r2SCAN gives YGa3N4 (Pmm2) a bulk modulus of 162 GPa.
PBE0 predicts that HgZnSSe (R3m) (+3% biaxial strain in the (0001) plane) has a theoretical smallest direct gap of 1.477 eV.
PBEsol gives Co<sub>4</sub>Ga<sub>3</sub>Pb (P4/mmm, tetragonal) (at the lattice parameters of Co<sub>4</sub>Ga<sub>3</sub>Ge) a mean distance to the nearest neighbour of 2.431 Å and a mean distance from the Pb site to its 8 nearest neighbours of 2.679 Å.
HSE06 predicts that TaWIrNi<sub>5</sub> (Amm2, orthorhombic) has a volume of 12 Å³ per atom.
LDA gives Fe<sub>7</sub>Ni (Pmmm, orthorhombic) a net magnetic moment of 2.3 μB per atom.
PBEsol predicts that Be2CuScTe4 (C2) has an energy relative to the I-42m order of -7.818 meV/atom.
When Ba2SnO4 (I4/mmm) at ambient pressure is measured, the volume is 16.17 Å³/atom (diffraction). rigid-ion Morse (force field) gives K2NiF4-type barium orthostannate (at p = 3 GPa) a volume of 16 Å³ per atom.
LDA predicts that MgFe2B2 (I4/mmm) (remark: not the ground state) has a volume of 10 Å³ per atom.
PBEsol gives Cs<sub>4</sub>CrTe<sub>4</sub> (I-42m, tetragonal) a volume of 47 Å³ per atom.
r2SCAN gives Ta<sub>2</sub>VSiC<sub>4</sub> (P3m1, trigonal) (at the lattice parameters of Ta<sub>2</sub>NbSiC<sub>4</sub>) a density of states within about 0.2 eV of the Fermi level of 0.540 states/eV per atom.
LDA predicts that Fe2Ru9Cu (P4/mmm) (-0.75% biaxial strain in the (001) plane) has a net magnetic moment of 0.0 μB per atom.
PBEsol gives CuIrNi<sub>2</sub>Al<sub>4</sub> (Pmm2, orthorhombic) a volume of 12 Å³ per atom.